Computed values

W₅Nb₂ (space group R3̄m, no. 166)
functional: PBEsol
bulk elastic modulus: 280 GPa

Nb₆VTi (space group P4/mmm, no. 123)
functional: PBEsol
bulk elastic modulus: 171 GPa

AlInB₂Sb₄ (space group Pmm2, no. 25)
functional: PBEsol
bulk elastic modulus: 67 GPa

LiYI4 (space group C2/m)
functional: rVV10
bulk elastic modulus: 17 GPa

strontium dihydride (SrH₂) (space group Fm3̄m, no. 225)
functional: PBEsol
bulk elastic modulus: 38 GPa
experiment: SrH2 (P63/mmc): bulk modulus = 42.4 GPa (extrapolated to zero pressure from above about 7 GPa, at room temperature, by x-ray diffraction under compression, on a powder)

Cs2Rb2NaLi3S4 (space group Fmm2)
functional: PBEsol
bulk elastic modulus: 24 GPa

CrZr₅ (space group P4/mmm, no. 123)
functional: PBEsol
bulk elastic modulus: 104 GPa

WB4 (space group P63/mmc)
functional: PBEsol
bulk elastic modulus: 308 GPa
experiment: WB4 (hexagonal hP10, P63/mmc): bulk modulus = 262.5 GPa (single crystal, 295 K, single-crystal X-ray diffraction under pressure to 54 GPa)

Ga₂S₅ (space group C2/m, no. 12)
functional: MACE-MPA-0+D3(BJ) (machine-learned potential)
bulk elastic modulus: 30 GPa

ZnGa₂In (space group Pmmm, no. 47)
functional: SevenNet-l3i5 (machine-learned potential)
remark: doubtful: it relaxed to a cell whose proportions differ from the given one's by over 8%
bulk elastic modulus: 47 GPa

Mg3HgSe4 (space group Cmmm)
functional: SevenNet-l3i5 (machine-learned potential)
bulk elastic modulus: 62 GPa

molybdenum (Mo) (space group Im3̄m, no. 229)
functional: LDA
bulk elastic modulus: 292 GPa
experiment: bulk modulus = 272.5 GPa (bcc)

Sr4Zn (space group I4/m)
functional: PET-OMAD-S (machine-learned potential)
bulk elastic modulus: 14 GPa

Al₂GaN₃ (space group Cmc2₁, no. 36)
functional: PBEsol
bulk elastic modulus: 198 GPa

ordered Ga₀.₈Al₀.₂P (space group Imm2, no. 44)
functional: GFN1-xTB (tight binding)
bulk elastic modulus: 69 GPa

Al₄NP₂Sb (space group P3m1, no. 156)
functional: PBEsol
bulk elastic modulus: 81 GPa

La3LuS6 (space group P3m1)
functional: PBEsol
bulk elastic modulus: 65 GPa

Ir₂CaBaGe₆ (space group Amm2, no. 38)
functional: r2SCAN
bulk elastic modulus: 94 GPa

InB₃N₄ (space group P4̄3m, no. 215)
functional: LDA
bulk elastic modulus: 295 GPa

YIn2Al (space group P4/mmm)
functional: HSE12s
bulk elastic modulus: 64 GPa

Al₃PtMg₃Ge₂ (space group P6̄2m, no. 189)
functional: PBEsol
bulk elastic modulus: 86 GPa

PbMgP₂ (space group I4̄2d, no. 122)
functional: PBEsol
bulk elastic modulus: 53 GPa

MoTi₄Nb (space group P3m1, no. 156)
functional: PET-OMat-S (machine-learned potential)
bulk elastic modulus: 131 GPa

Sn₂SrN₂ (space group R3̄m, no. 166)
functional: vdW-DF2
bulk elastic modulus: 30 GPa

Cd₂Hg₂SeTe₃ (space group Fmm2, no. 42)
functional: r2SCAN
bulk elastic modulus: 43 GPa

Sn₄CuCo (space group P4/mmm, no. 123)
functional: PBEsol
bulk elastic modulus: 89 GPa

Sn₂GaMn₆Si₃ (space group Cmmm, no. 65)
functional: MACE-MPA-0 (machine-learned potential)
bulk elastic modulus: 83 GPa

CoAl₂ (space group P4/mmm, no. 123)
functional: EAM (force field)
bulk elastic modulus: 97 GPa

Al₅Rh₄Ta (space group P4/mmm, no. 123)
functional: SevenNet-0 (machine-learned potential)
bulk elastic modulus: 202 GPa

AgPt₄Sr (space group F4̄3m, no. 216)
functional: PET-OMAD-S (machine-learned potential)
bulk elastic modulus: 152 GPa

PtHfS₃Te (space group P3m1, no. 156)
functional: rVV10
bulk elastic modulus: 39 GPa

ScMoCr4 (space group F-43m)
functional: PET-OMat-S (machine-learned potential)
bulk elastic modulus: 194 GPa